C-type Lu2Si2O7, (100) in-plane biaxial strain of +3%, no out-of-plane cell relaxation by hybrid DFT (HSE06) → calculated direct gap E_g,dir 6.295 eV [observed: unstrained Lu2Si2O7 (C2/m): optical gap = 7.15 eV (10 K, exciton peak in synchrotron VUV luminescence excitation)]
Ga5AlP4As2 in P3m1, ε_[11-20] = +2%, uniaxial by DFT-PBEsol → calculated direct gap E_g,dir 0.699 eV
Ca3CdO4 in Pmmm by DD-r2SCANH → calculated direct gap E_g,dir 5.404 eV
LaTlSSe in P-6m2, on the lattice of YTlSSe by DFT (LDA) → calculated direct gap E_g,dir 1.421 eV
monoclinic Ga2O3 by PBE0 → calculated direct gap E_g,dir 4.911 eV [observed: smallest direct gap = 4.9 eV (β, ARPES)]
beta-Y2Si2O7 in C2/m by DSH → calculated direct gap E_g,dir 8.550 eV
rhombohedral Bi2Se3 in R-3m, ε_[11-20] = -1.2%, uniaxial by HSE06+D3(BJ) → calculated direct gap E_g,dir 0.586 eV, E_strained − E_unstrained 0.869 meV per atom, uniaxial normal stress (compression negative) -0.856 GPa [observed: unstrained Bi2Se3 (tetradymite, R-3m): band gap = 0.27 eV (298 K)]
InGa2Al3N6 in P3m1 by GAM → calculated direct gap E_g,dir 1.550 eV
ordered K0.5Na0.5AuTe in Amm2, constrained to the KNaAu2Se2 lattice by DFT (r2SCAN) → calculated direct gap E_g,dir 1.897 eV
TlCdRhCl6 in P312 by GW (G0W0 from PBEsol) → calculated direct gap E_g,dir 3.354 eV
Hf2PtSe3STe2 in Cm, (001) in-plane biaxial strain of +3%, no out-of-plane cell relaxation by DFT (LDA) → calculated direct gap E_g,dir 0.555 eV
Cs2LiBiCl6 in Fm-3m, constrained to the Cs2LiYCl6 lattice by DFT (LDA) → calculated direct gap E_g,dir 3.917 eV
ThOF2 in Pmmn by vdW-DF-cx → calculated direct gap E_g,dir 4.574 eV
Zn2ZrO4 in Imma by HISS → calculated direct gap E_g,dir 5.360 eV
Rb2NaRhI4Br2 in C2/m, at 1 GPa by HISS → calculated direct gap E_g,dir 2.703 eV
InGaZnO4 in R3m, +1.5% uniaxial strain along [1-100], other dimensions held by hybrid DFT (HSE06) → calculated direct gap E_g,dir 2.921 eV [observed: unstrained InGaZnO4 (R-3m): band gap = 3.5 eV (single crystal)]
h-BN in P63/mmc, -2.4% biaxial strain in the (0001) plane by hybrid DFT (HSE06) → calculated direct gap E_g,dir 6.179 eV [observed: BN (hexagonal layered, P63/mmc): smallest direct gap = 6.36 eV (film, 300 K, photocurrent excitation spectroscopy)]
ordered In0.75Ga0.25Se0.75S0.25 in Cm by PBEsol+D3(BJ) → calculated direct gap E_g,dir 0.502 eV
Ga2CS in P-4m2 by DFT-PBEsol → calculated direct gap E_g,dir 1.695 eV
BeS in P4_2/mnm, biaxial ε_∥ = +3%, (001) plane by B3PW91 → calculated direct gap E_g,dir 5.552 eV
AuCOBr in Pmmn by HSE06+D3 → calculated direct gap E_g,dir 4.508 eV
Cu2CdGeSe3Te in Cm, ε_[010] = +0.5%, uniaxial by r2SCANh → calculated direct gap E_g,dir 0.681 eV
ScAgTiS4 in Imma by HSEsol → calculated direct gap E_g,dir 0.583 eV
LiC2HO2 in P-1, +3% uniaxial strain along [100], other dimensions held by hybrid DFT (HSE06) (remark: doubtful: the step to a band edge, which was taken from another method's bands, may not hold here) → calculated direct gap E_g,dir 4.744 eV